First-principles data

formula & space group & system & expt. & functional & remark & result \\
\hline
LaGa₂ & No. 191 & - & - & r²SCAN & - & basal-plane resistivity scaling figure of merit (ρ_0λ) 16.83 10⁻¹⁶ Ω m²; ρλ along the c-axis 24.03 10⁻¹⁶ Ω m² \\
double perovskite Cs2AgSbBr6 & Fm-3m & - & - & GGA-PBEsol & without LO-TO splitting & highest-frequency Γ mode without LO–TO splitting 172 1/cm \\
β-TaNO & P21/c & +0.8% biaxial strain in the (010) plane & - & r²SCAN & - & static relative permittivity 25.4 \\
GaBi₃Se₃Te₃ & No. 6 & - & - & r2SCAN+rVV10 & - & cell volume per atom 30.4 Å^3/atom \\
LiMnO₂ & No. 13 & - & LiMnO2 (Pmmn): ordered moment = 3.69 μB (for Mn, at 11 K, by neutron diffraction, on a powder) & r2SCANh & - & maximum atom-resolved spin moment 3.408 μ_B \\
Pd₂Ge & No. 139 & - & - & r2SCAN+SOC & - & density of states within about 0.2 eV of the Fermi energy 0.308 states/eV per atom; average v_F 8.975 10⁵ m/s; structural energy difference relative to the P6̄2m form 80.73 meV atom⁻¹ \\
LiSi₂P₃ & No. 44 & - & - & GGA-PBEsol & doubtful: differences from other cells or methods may come from unequal k-meshes, smearings or other settings & wavenumber of the lowest-lying optical phonon at the Brillouin zone centre (negative if imaginary) 70.48 1/cm \\
Sc₃AgGa₂ & No. 123 & - & - & optPBE-vdW & without LO-TO splitting & highest-frequency Γ mode without LO–TO splitting 211 1/cm \\
ZnCd2STe2 & P3m1 & - & - & GGA-PBEsol & - & theoretical band-gap energy 0.00 eV \\
ScAsSe & No. 139 & - & - & HSE & - & cell volume per atom 19.5 Å^3/atom \\
ordered CuGaSe₀.₅S₀.₅Te & No. 5 & - & - & GGA-PBEsol & doubtful: the gap is so narrow that the bands may be inverted & CBM effective mass 0.04 m_e \\
AgGaSi₅ & No. 123 & - & - & GGA-PBEsol & - & wavenumber of the lowest-lying optical phonon at the Brillouin zone centre (negative if imaginary) -157.0 1/cm \\
Rb₂PbCl₆ & No. 225 & - & formation enthalpy = -1293 kJ/mol (single crystal, 298 K) & LDA & - & E_form -1.64 eV atom⁻¹ \\
Cu₃Ge & No. 221 & - & - & WC & - & cell volume per atom 12.5 Å^3/atom \\
Ta4C3O & Pm-3m & - & - & GGA-PBEsol & - & cell volume per atom 10.9 Å^3/atom \\
LaIn₂Al₂ & No. 139 & - & - & HSE & doubtful: it includes the strain energy of another functional's geometry & E_form -0.31 eV atom⁻¹ \\